We ran PET-OMAD-S (machine-learned potential) on Al1 In5 N2 Sb4 (#6) and found that its volume per atom is 25.8 Å³/atom. When As2 Be2 Ca1 (#164) is calculated with PET-OMat-S+D3(BJ) (machine-learned potential), the volume per atom is 17.1 Å³/atom. When C1 Ge1 Pb1 Si1 (#156) is calculated with DFT (PBEsol), the volume per atom is 19.7 Å³/atom. When Cu1 Ni1 Ru1 (#107) is calculated with DFT (PBE), the volume per atom is 12.4 Å³/atom. In experiments on Cs2 Pt3 S4 (Fmmm), the volume is 26.22 Å³/atom (diffraction). When Cs2 Pt3 S4 (#69) is calculated with optB88-vdW, the volume per atom is 27.1 Å³/atom. When Fe4Co (C2/m) is calculated with EAM (force field), the volume per atom is 11.6 Å³/atom. We ran DFT (PBEsol) on Co3 Ge1 Si2 Ti3 (#174) and found that its volume per atom is 12.8 Å³/atom. We ran PET-MAD-S 1.6+D3(BJ) (machine-learned potential) on S1 Sb4 Se2 Te3 (#8) and found that its volume per atom is 29.6 Å³/atom. When InAlP2 (Pmn21) is calculated with GFN1-xTB (tight binding), the volume per atom is 23.7 Å³/atom. We ran DFT-LDA on Pd5PtGe3 (Amm2) and found that its volume per atom is 14.5 Å³/atom. When hafnium titanate (HfTiO4) (#150) is calculated with SevenNet-l3i5 (machine-learned potential), the volume per atom is 26.3 Å³/atom. When Al3 In1 O6 (#7) is calculated with MACE-MPA-0+D3(BJ) (machine-learned potential), the volume per atom is 9.2 Å³/atom.